DFT results

compound	space group	theory	result	experiment
alpha-BiB3O6	-	HSE06 with spin-orbit coupling	calculated band gap 4.86 eV	band gap = 4.55 eV (single crystal)
Sr3Mg5Se8	R-3m, rhombohedral	DD-RSH-CAM with spin-orbit coupling	calculated DD-RSH-CAM direct–fundamental gap difference E_g,dir − E_g 0.13 eV	-